formula; symmetry; case; functional; result; observed
Ca2ZnO3; Pnma; -; GW (G0W0 from r²SCAN); theoretical direct gap E_g,dir 4.914 eV; -
ordered Rb0.5Na0.5MgSb; P4mm; -; WC; theoretical direct gap E_g,dir 0.927 eV; -
ordered CaSe0.8Te0.2; I4/m; -; HSE06; "theoretical direct gap E_g,dir 3.326 eV; hole effective mass (harmonic mean over directions) 0.397 m0; Hill-averaged shear modulus G_H 32.31 GPa; Young's modulus (Voigt–Reuss–Hill average) 79.10 GPa; elastic stiffness coefficient c11 99.74 GPa; elastic stiffness coefficient c12 25.29 GPa"; -
In2AlN3; P3m1; -0.5% uniaxial strain along [0001]; WC; theoretical direct gap E_g,dir 0.319 eV; -
YScO4; Cm; -; LDA; theoretical direct gap E_g,dir 3.463 eV; -
KGa2F7; Cmmm; on the lattice of KSc2F7; HSE06; theoretical direct gap E_g,dir 5.179 eV; -
MgGa4O7; C2/c; at 6 GPa; PBEsol; theoretical direct gap E_g,dir 2.832 eV; -
RbSrRhF6; P312; -; HSE06; theoretical direct gap E_g,dir 4.497 eV; -
AuInI4; I-4; -; PBE0; theoretical direct gap E_g,dir 3.280 eV; -
Cd6HfO8; Fm-3m; -; evGW0@r²SCAN; theoretical direct gap E_g,dir 1.323 eV; -
CaMg2Sb2; P-3m1; +1% axial strain in the [11-20] direction; revPBE0; theoretical direct gap E_g,dir 2.645 eV; -
LiAu2SbS4; I-4; constrained to the LiAg2SbS4 lattice; r2SCAN; theoretical direct gap E_g,dir 0.159 eV; -
Lu2S2Se; Immm; -; mTASK; theoretical direct gap E_g,dir 3.818 eV; -
Ag2MgSnS3Se; Cm; -; evGW0@r²SCAN; theoretical direct gap E_g,dir 1.641 eV; -
BeCdSe2; I-42d; -; HSE06; theoretical direct gap E_g,dir 2.800 eV; -
ordered SnS1.5Se0.5; Ima2; -3% equibiaxial strain in (001); HISS; theoretical direct gap E_g,dir 1.569 eV; -
CsSrTlI6; P312; constrained to the CsSrInI6 lattice; M05; theoretical direct gap E_g,dir 2.925 eV; -
B-V2O5; C2/c; -; GW (G0W0 from HSE06); theoretical direct gap E_g,dir 3.042 eV; V2O5 (Pmmn): smallest direct gap = 2.3 eV (powder, diffuse reflectance)
SnSiO4; Cmmm; +1.5% shear strain between [001] and [010]; HSE06; theoretical direct gap E_g,dir 4.104 eV; -
Li2B2ZrO6; R-3m; -; HSE06; theoretical direct gap E_g,dir 4.792 eV; -
CsKPdGe2; P-6m2; +1% equibiaxial strain in (10-10); SCAN; theoretical direct gap E_g,dir 0.543 eV; -
diamond (C); -; -; PBEsol; theoretical direct gap E_g,dir 5.569 eV; smallest direct gap = 7.3 eV (diamond, Γ25'v to Γ15c)
CsPbCl3; R-3c; constrained to the CsPbBr3 lattice; SCAN+rVV10; theoretical direct gap E_g,dir 2.610 eV; -
TiSi3C4; Pmm2; +1% equibiaxial strain in (001); DD-r²SCANH; theoretical direct gap E_g,dir 2.433 eV; -